Computed values

WMoN2 (P-3m1), +2.4% biaxial strain in the (10-10) plane by WC => atomic volume 10.3 Å³ per atom
Si2 Sn1 (I4/mmm) by DFT-LDA => atomic volume 18.7 Å³ per atom
Ag1 Zr1 (Pm-3m) by PET-OMat-S (machine-learned potential) => atomic volume 20.5 Å³ per atom; vs observed: Ag1 Zr1 (P4/nmm): volume = 19.85 Å³/atom (diffraction)
Bi1 Sb1 Se3 (R3m) by DFT-LDA => atomic volume 26.4 Å³ per atom
ordered Sc0.75Al0.25N (Pmmm) by DFT (PBE) => atomic volume 10.9 Å³ per atom
Al6 Nb1 Ti1 (Cmmm) by r2SCAN meta-GGA => atomic volume 15.7 Å³ per atom
Cu1 Ir1 Ni2 (P4/mmm) by DFT (PBE) => atomic volume 12.2 Å³ per atom
gamma-tellurium(IV) oxide (P212121), under biaxial strain of +1% in the (100) plane by SevenNet-l3i5 (machine-learned potential) => atomic volume 17.1 Å³ per atom; vs observed: unstrained TeO2 (P212121): volume = 15.23 Å³/atom (diffraction)
Al4S3Se3 (P2/m), +1.5% uniaxial strain along [100] by MACE-MPA-0+D3(BJ) (machine-learned potential) => atomic volume 19.8 Å³ per atom
cubic double perovskite barium yttrium niobate, under biaxial strain of -1.5% in the (110) plane by DFT (PBEsol) => atomic volume 14.6 Å³ per atom; vs observed: unstrained Ba2YNbO6 (Fm-3m): volume = 14.99 Å³/atom (diffraction)
Cd1 N1 Sb1 Sn1 (P3m1) by PET-OMat-S (machine-learned potential) => atomic volume 25.7 Å³ per atom
4H-carborundum (P63mc), under biaxial strain of -3% in the (0001) plane by PBEsol+D3 => atomic volume 9.8 Å³ per atom; vs observed: unstrained SiC (R3m): volume = 10.35 Å³/atom (diffraction)
Hg1 Pb1 Se1 Te1 (P4/mmm), under an applied pressure of 4 GPa by PET-OMAD-S (machine-learned potential) => atomic volume 26.4 Å³ per atom
CdZnV2O7 (C2), +0.75% biaxial strain in the (001) plane by PET-OMat-S (machine-learned potential) => atomic volume 13.8 Å³ per atom
2H-germanium carbide, wurtzite starting geometry by PBEsol+D3(BJ) => atomic volume 11.8 Å³ per atom
Al1 Ga2 N4 Y1 (Pm) by PET-OMAD-S+D3(BJ) (machine-learned potential) => atomic volume 12.4 Å³ per atom
CdGeO2Br2 (Pmm2), at 1.5 GPa by PBE+D3(BJ) => atomic volume 18.3 Å³ per atom
Al2 Ga2 N3 P1 (Fmm2) by MACE-MPA-0 (machine-learned potential) => atomic volume 13.2 Å³ per atom
zinc-blende Sn0.5Ge0.5 by DFT (PBE) => atomic volume 30.5 Å³ per atom
plumbous chloride (PbCl2) (Fm-3m), uniaxial [110] strain of -1.5% by DFT (PBE) => atomic volume 29.2 Å³ per atom; vs observed: unstrained PbCl2 (Pnma): volume = 25.91 Å³/atom (diffraction)
Li2TaNbO6 (R-3), +3% biaxial strain in the (0001) plane by MACE-MPA-0 (machine-learned potential) => atomic volume 11.4 Å³ per atom
N4 Nb1 Ti3 (P4/mmm), uniaxial [110] strain of +1.2% by SevenNet-l3i5 (machine-learned potential) => atomic volume 10.0 Å³ per atom
InNaO (P4/mmm) by MACE-MPA-0 (machine-learned potential) => atomic volume 16.7 Å³ per atom
ordered Ge0.75Si0.25 (P3m1) by r2SCAN meta-GGA => atomic volume 22.1 Å³ per atom
Ba1 Mg2 P2 (P-3m1), under biaxial strain of +2.4% in the (10-10) plane by MACE-MPA-0+D3(BJ) (machine-learned potential) => atomic volume 24.8 Å³ per atom
orthorhombic tridymite (SiO2) (C2221), +3% uniaxial strain along [010] by MACE-MPA-0 (machine-learned potential) => atomic volume 16.1 Å³ per atom; vs observed: unstrained SiO2 (C2221): volume = 15.08 Å³/atom (diffraction)
Cd2 Mg2 S3 Se1 (Cmmm), under biaxial strain of +1% in the (010) plane by PBEsol+D3(BJ) => atomic volume 19.1 Å³ per atom
CaTaBiO6 (F-43m) by MACE-MPA-0+D3(BJ) (machine-learned potential) => atomic volume 14.9 Å³ per atom
HfW (P4/mmm) by PET-OMat-S (machine-learned potential) => atomic volume 18.7 Å³ per atom
cubic Ca3AsI3 (Pm-3m) by r2SCAN meta-GGA => atomic volume 34.6 Å³ per atom
ordered Sc0.5In0.5N (P4/mmm), uniaxial [001] strain of +0.75% by optB88-vdW => atomic volume 12.5 Å³ per atom
Zr2N2O (I4/mmm), at 1.5 GPa by PET-MAD-S 1.6 (machine-learned potential) => atomic volume 17.6 Å³ per atom